First-principles data

## Mo₅W₃N₈ in Pmm2, Pmm2 ordered phase, 56% dissimilar pairs
AM05 results
density of states within about 0.4 eV of the Fermi energy: 0.382 states/eV per atom

## HfSi₃O₈ in P3, at the lattice parameters of GeSi₃O₈
PBEsol results
CBM effective mass: 0.58 m₀

## As₄Se₃S₃, two-dimensional structure, -1% uniaxial strain along the shortest lattice vector
PBE results
calculated direct band gap: 2.103 eV

## GaScYN₃ in P3m1
PBE results
harmonic mean of the directional hole effective masses: 0.669 m₀

## Sc2O2S in I4/mmm
rSCAN results
CBM effective mass: 5.14 m₀

## Sn₂GeSi₇ in Imm2, +4.5% shear deformation between [001] and [100]
LDA results
strain energy per atom: 8.572 meV atom⁻¹
shear stress: 2.793 GPa

## Ga₅YN₆ in P3̄m1
r²SCAN results
harmonic mean of the directional hole effective masses: 0.975 m₀

## spinel silicon nitride
r²SCAN results
remark: doubtful: it includes the strain energy of another functional's geometry
E_f: -1.16 eV atom⁻¹
measured: formation enthalpy -776 kJ/mol (powder, oxide melt drop solution calorimetry)

## VK₃Ge₂O₇ in P6₃/mmc
PBE+U results
E_f: -2.17 eV atom⁻¹

## Mo₂WTaN₄ in P3m1
PBEsol results
average volume per atom: 10.1 Å3/atom

## SbNbP2Cl2 in P3m1
PBE+D3(BJ) results
E_f: -0.31 eV atom⁻¹

## Ga₂AlInAsBi₃ in Cm
PBEsol results
Bi-site bond length averaged over the 4 nearest neighbours: 2.767 Å